[PBEsol] In6PAs3Sb2 (P3m1): electronic DOS in a window of about ±0.4 eV centered on the Fermi energy = 0.483 states/eV per atom
[PET-OMat-S (machine-learned potential)] Ag₂Na₂SeTe (P4mm) (remark: without LO-TO splitting): maximum zone-center phonon frequency (no LO-TO splitting) = 154 1/cm
[PBEsol] GaInO₃ (R32), +1% (0001) biaxial strain, out-of-plane dimension fixed (remark: doubtful): hole eff. mass (directional harmonic avg.) = 2.056 m_e
[PBEsol] TaZrGe₂Si₂ (C2): V/N = 16 Å³ per atom
[PBEsol] NbLi₄O₄ (I4/m), under 16 GPa pressure: a-axis length = 7.246 Å, c = 3.116 Å, crystallographic density Dx = 3.748 g/cc, average distance from each atom to its closest neighbor = 1.811 Å, minimum first-shell coordination distance d_min of O = 1.798 Å, maximum first-shell O–neighbour separation r_max = 1.984 Å
[MACE-MPA-0 (machine-learned potential)] InP (I4/mcm): V/N = 21 Å³ per atom; vs experiment: InP (F-43m): volume 25.03 Å³/atom (diffraction)
[PBE] Hf₂ScRbO₆ (Amm2), under 7.5 GPa pressure: hole eff. mass (directional harmonic avg.) = 1.779 m_e
[r2SCAN] InAlAg₂Te₄ (I4̄): electron band mass = 0.11 m_e
[PET-OMat-S (machine-learned potential)] PVO₄ (Cmmm), -2.4% isotropic strain within the (001) plane: strain-induced change in total energy = 13.78 meV/atom, direction-averaged in-plane stress σip (positive for tension) = -10.30 GPa
[PET-OMat-S (machine-learned potential)] Ca2AsBr (P-6m2): formation energy per atom = -1.4 eV/atom
[PBE] Ta₅Ge₃ (I4/mcm), +1.5% (001) biaxial strain, out-of-plane dimension fixed: electronic DOS in a window of about ±0.4 eV centered on the Fermi energy = 0.404 states/eV per atom, strain-induced change in total energy = 10.52 meV/atom, direction-averaged in-plane stress σip (positive for tension) = 6.553 GPa
[r2SCAN] TiMgS₃ (P1), +2.25% [100]/[010] shear strain: average distance from each atom to its closest neighbor = 2.370 Å, minimum first-shell coordination distance d_min of Mg = 2.450 Å, maximum first-shell Mg–neighbour separation r_max = 2.691 Å
[r2SCAN] In₅AlSbAs₅ (Pm): V/N = 29 Å³ per atom
[PBE] Zr₂HfCN₂ (C2), C2 site ordering, fraction of unlike pairs = 56%: electronic DOS in a window of about ±0.4 eV centered on the Fermi energy = 0.270 states/eV per atom, relative energy vs. Imm2 ordering = -1.322 meV/atom
[WC] MgPt (R-3m): computed VBM–CBM gap = 0.0 eV
[GW (G0W0@PBE)] Li₄PCl (R3̄m): computed VBM–CBM gap = 1.9 eV
[GFN1-xTB (tight binding)] B₈N₇P (Pm), uniaxial [010] strain of -1.6%: strain-induced change in total energy = 3.843 meV/atom, σ (uniaxial, tension positive) = -11.72 GPa
[PBEsol] BaCaZr2O6 (Pmm2): static εr = 37
[LDA (VWN)] NiIr₁₁ (P6̄m2): electronic DOS in a window of about ±0.4 eV centered on the Fermi energy = 1.297 states/eV per atom
[PBE+D3(BJ)] Al₄GaInP₆ (C222), uniaxial [010] strain of +1.5%: hole eff. mass (directional harmonic avg.) = 0.298 m_e
[PBEsol] NbYO₄ (P2₁), under 1.5 GPa pressure: V/N = 12 Å³ per atom; vs experiment: NbYO4 (C2/c) at ambient pressure: volume 12.36 Å³/atom (diffraction)
[r2SCAN] rock-salt CaS (Fm-3m): formation energy per atom = -2.5 eV/atom; vs experiment: formation enthalpy -473 kJ/mol, or -2.45 eV/atom (298 K)
[PBEsol] WTiNa₂O₆ (P4/mmm): formation energy per atom = -2.4 eV/atom
[PBE] rock-salt HfN, -1.2% isotropic strain within the (001) plane: electronic DOS in a window of about ±0.2 eV centered on the Fermi energy = 0.292 states/eV per atom, average Fermi velocity = 11.10 10⁵ m/s
[PET-OMat-S (machine-learned potential)] AlCr₄N₃ (P6₃/mmc): elastic stiffness constant C44 = 113.6 GPa, isotropic Poisson ratio (VRH) = 0.319, polycrystalline longitudinal sound velocity = 7.339 km s⁻¹, S-wave velocity of the polycrystalline material = 3.784 km s⁻¹, Debye temperature (elastic) = 584.6 K
[MACE-MPA-0 (machine-learned potential)] Ti₄MgO₈ (R3̄m), +1.6% (0001) biaxial strain, out-of-plane dimension fixed: strain-induced change in total energy = 6.118 meV/atom, direction-averaged in-plane stress σip (positive for tension) = 5.136 GPa
[PBEsol] MgNi3O4 (R-3m), -2.4% biaxial strain in the (11-20) plane: (112̄0) out-of-plane strain = 2.282 %
[LDA] GeGa₄Te₇ (P3̄m1): electronic DOS in a window of about ±0.4 eV centered on the Fermi energy = 0.465 states/eV per atom
[PBE0@PBE] WSeTe (R3m): computed VBM–CBM gap = 1.8 eV
[MACE-MPA-0 (machine-learned potential)] In₃Ag (I4/mmm), -1% isotropic strain within the (001) plane: V/N = 24 Å³ per atom
[PET-OMat-S (machine-learned potential)] GaIn₂BBi₄ (P3m1): lowest optical phonon frequency at Γ (imaginary shown as negative) = 16.60 1/cm
[PBEsol] CdYTlN₂ (Pmm2): V/N = 21 Å³ per atom